Curie-Weiss temperature, by material and method

### Ba2MnSe3 (Pnma)
| source | value | notes |
|---|---|---|
| r²SCAN | -163 K | calculated |
| experiment | -150 K | from data above 300 K, magnetic susceptibility |

### weberite-type Na2NiCrF7
| source | value | notes |
|---|---|---|
| r2SCAN+U | -26 K | calculated |
| experiment | -35 K | weberite type |

### Na2BaCuV2O8 (C2/c)
| source | value | notes |
|---|---|---|
| r2SCAN+U | -1.7 K | calculated |
| experiment | -3 K | for Cu, roughly, by magnetic susceptibility, on a polycrystal |

### MnF3 (C2/c)
| source | value | notes |
|---|---|---|
| r2SCAN+U fit to orders | 213 K | calculated |
| r2SCAN+U | 216 K | calculated |
| experiment | 8 K | - |